Computed values

crystal; space group; case; functional; remark; result; experiment
CSi3; P3m1; -; DFT (LDA); -; "electronic DOS in a window of about ±0.2 eV centered on the Fermi energy 0.215 states/eV per atom; mean magnitude of the group velocity on the Fermi surface 4.962 10⁵ m/s; G_VRH 63.11 GPa; Young's modulus (Voigt–Reuss–Hill average) 160.1 GPa; elastic stiffness constant C11 156.9 GPa; elastic stiffness constant C12 59.71 GPa"; -
CaIr2As2; I4/mmm; -; SCAN; -; electronic DOS in a window of about ±0.2 eV centered on the Fermi energy 0.358 states/eV per atom; -
AuFe; R-3m; on the lattice of NiFe; DFT (PBEsol); -; "electronic DOS in a window of about ±0.2 eV centered on the Fermi energy 0.835 states/eV per atom; mean magnitude of the group velocity on the Fermi surface 4.029 10⁵ m/s; spin polarization around the Fermi energy -34.15 %; maximum atom-resolved spin moment 2.077 Bohr magnetons"; AuFe (P4/mmm): ordered moment 2.5 μB (film, for Fe)
VWS4; P-6m2; -; LDA (VWN); -; "electronic DOS in a window of about ±0.2 eV centered on the Fermi energy 0.507 states/eV per atom; maximum atom-resolved spin moment 0.001 Bohr magnetons"; -
TiW7; Cmmm; -; DFT (PBEsol); -; electronic DOS in a window of about ±0.2 eV centered on the Fermi energy 0.564 states/eV per atom; -
SnSSe; P63mc; on the lattice of ReSSe; PBE+D3(BJ); -; electronic DOS in a window of about ±0.2 eV centered on the Fermi energy 0.652 states/eV per atom; -
ZrVSi2; Pmn21; +1.8% shear strain between [001] and [010]; DFT (r2SCAN); -; electronic DOS in a window of about ±0.2 eV centered on the Fermi energy 0.578 states/eV per atom; -
B1 aluminum arsenide; -; -; revPBE+D3(BJ); -; "electronic DOS in a window of about ±0.2 eV centered on the Fermi energy 0.366 states/eV per atom; mean magnitude of the group velocity on the Fermi surface 7.645 10⁵ m/s"; -
CdMgAuSn; F-43m; -; PW91; -; "electronic DOS in a window of about ±0.2 eV centered on the Fermi energy 0.474 states/eV per atom; mean magnitude of the group velocity on the Fermi surface 10.57 10⁵ m/s"; -
TaNbN2; P-6m2; -; DFT (r2SCAN); doubtful; electronic DOS in a window of about ±0.2 eV centered on the Fermi energy 0.044 states/eV per atom; -
AgCrF3; I4/mcm; spins alternating (101) planes; PBE+U; -; "electronic DOS in a window of about ±0.2 eV centered on the Fermi energy 0.268 states/eV per atom; spin polarization around the Fermi energy -81.70 %; maximum atom-resolved spin moment 3.568 Bohr magnetons"; -
MnFeNi; I4mm; +0.75% uniaxial strain along [001]; DFT (PBEsol); not the ground state; "electronic DOS in a window of about ±0.2 eV centered on the Fermi energy 1.431 states/eV per atom; mean magnitude of the group velocity on the Fermi surface 2.212 10⁵ m/s; spin polarization around the Fermi energy 46.20 %; maximum atom-resolved spin moment 2.257 Bohr magnetons"; -
MgZrRuIn; F-43m; -; DFT (LDA); -; "electronic DOS in a window of about ±0.2 eV centered on the Fermi energy 0.681 states/eV per atom; mean magnitude of the group velocity on the Fermi surface 3.947 10⁵ m/s"; -
CdSbSnI; Pmmn; at 0.5 GPa; DFT (LDA); -; electronic DOS in a window of about ±0.2 eV centered on the Fermi energy 0.370 states/eV per atom; -
TaSnSe4; -; sheet, +1.5% uniaxial strain along a shortest lattice vector; DFT (PBEsol); -; "electronic DOS in a window of about ±0.2 eV centered on the Fermi energy 0.437 states/eV per atom; E_strained − E_unstrained 1.649 meV/atom; uniaxial stress (tension positive) 0.765 N/m"; -
Mg2CuO2Cl2; I4/mmm; -; DFT (PBE); -; electronic DOS in a window of about ±0.2 eV centered on the Fermi energy 0.127 states/eV per atom; -
CrMoO6; P4/mmm; -; DFT (r2SCAN); -; "electronic DOS in a window of about ±0.2 eV centered on the Fermi energy 0.628 states/eV per atom; maximum atom-resolved spin moment 0.549 Bohr magnetons"; -
fcc gold; -; -; DFT (LDA); -; "electronic DOS in a window of about ±0.2 eV centered on the Fermi energy 0.271 states/eV per atom; mean magnitude of the group velocity on the Fermi surface 13.87 10⁵ m/s; G_VRH 39.35 GPa; Young's modulus (Voigt–Reuss–Hill average) 111.2 GPa; elastic stiffness constant C11 234.9 GPa; elastic stiffness constant C12 199.7 GPa"; shear modulus 28.5 GPa (polycrystal, hard drawn), Young's modulus 78 GPa (isotropic), C11 186 GPa (fcc, single crystal, 298 K), C12 157 GPa (single crystal, 298 K, adiabatic)
Bi2MnFeO6; R3; -; DFT (PBEsol); -; "electronic DOS in a window of about ±0.2 eV centered on the Fermi energy 0.409 states/eV per atom; spin polarization around the Fermi energy -96.46 %; maximum atom-resolved spin moment 3.470 Bohr magnetons"; -
Cd2InN; Cmcm; -; r2SCAN+rVV10; -; electronic DOS in a window of about ±0.2 eV centered on the Fermi energy 0.233 states/eV per atom; -
Sr2Y2CP2; P-6m2; -; DFT (PBEsol); -; "electronic DOS in a window of about ±0.2 eV centered on the Fermi energy 0.204 states/eV per atom; G_VRH 21.37 GPa; Young's modulus (Voigt–Reuss–Hill average) 57.10 GPa; elastic stiffness constant C11 92.59 GPa; elastic stiffness constant C12 60.62 GPa; elastic stiffness constant C13 29.91 GPa"; -
HfZrTi2N4; Cmmm; -; TPSS; -; electronic DOS in a window of about ±0.2 eV centered on the Fermi energy 0.418 states/eV per atom; -
RuCoSi2; P4/mmm; -; DFT (PBEsol); -; "electronic DOS in a window of about ±0.2 eV centered on the Fermi energy 0.457 states/eV per atom; mean magnitude of the group velocity on the Fermi surface 3.888 10⁵ m/s"; -
HfTaC2; R-3m; +2.4% uniaxial strain along [1-100], other dimensions held; DFT (PBEsol); -; "electronic DOS in a window of about ±0.2 eV centered on the Fermi energy 0.282 states/eV per atom; mean magnitude of the group velocity on the Fermi surface 7.312 10⁵ m/s"; -